Simulation summary

orthorhombic LaScO3
functional: vdW-DF2
computed least direct gap: 3.80 eV
measured: band gap 6.0 eV (onset of optical conductivity)

tetragonal LaCuOSe (P4/nmm, #129), on the r2SCAN structure
functional: r2SCANh
computed least direct gap: 2.58 eV
measured: band gap 2.8 eV (ZrCuSiAs type)

chalcopyrite AgAlS2 (I-42d)
functional: SCAN
computed least direct gap: 2.49 eV
measured: band gap 3.13 eV (single crystal, room-temperature gap)

monoclinic Na2Ti6O13 (C2/m, #12), on the r2SCAN structure
functional: HISS
computed least direct gap: 5.41 eV
measured: band gap 3.5 eV (powder)

tetragonal Na2MnGe2Se6 (I4/mcm, #140)
functional: vdW-DF-cx
computed least direct gap: 1.01 eV

AlAs
functional: rev-vdW-DF2
computed least direct gap: 1.86 eV
measured: smallest direct gap 3.03 eV (zinc blende, 300 K)

orthorhombic CsGeB3O7 (Pna21, #33)
functional: HSEsol
computed least direct gap: 6.74 eV
measured: band gap 5.76 eV

chalcopyrite AgFeSe2 (I-42d), on the r2SCAN structure
functional: LC-ωPBE
computed least direct gap: 6.30 eV

rock-salt CaSe, on the r2SCAN+rVV10 structure
functional: DFT-HSE06
computed least direct gap: 4.01 eV
measured: smallest direct gap 4.9 eV (NaCl type, single crystal, 2 K, direct gap at X point)

anatase TiO2 (I41/amd, #141)
functional: r2SCANh
computed least direct gap: 3.74 eV
measured: smallest direct gap 3.5 eV (anatase)

Ruddlesden-Popper Ba2ZrS4, on the r2SCAN+rVV10 structure
functional: evGW0
computed least direct gap: 2.13 eV

orthorhombic ZnGeN2 (Pna21), on the r2SCAN structure
functional: LC-ωPBE
computed least direct gap: 8.58 eV
measured: band gap 3.3 eV (orthorhombic, direct)

trigonal Ce2O3 (P-3m1, #164), on the r2SCAN+U structure
functional: G0W0 from r2SCAN+U
computed least direct gap: 1.99 eV
measured: band gap 2.4 eV

monoclinic RbPb2Cl5 (P21/c, #14), on the r2SCAN+rVV10 structure
functional: G0W0 from HSE06
computed least direct gap: 5.96 eV
measured: band gap 4.83 eV (monoclinic)

monoclinic CsLaP4O12 (P21, #4), on the r2SCAN structure
functional: mTASK
computed least direct gap: 6.91 eV

orthorhombic Ba2HgS5 (Pnma, #62), on the r2SCAN+rVV10 structure
functional: G0W0 from r2SCAN, plus r2SCAN's shift by spin-orbit coupling
computed least direct gap: 3.25 eV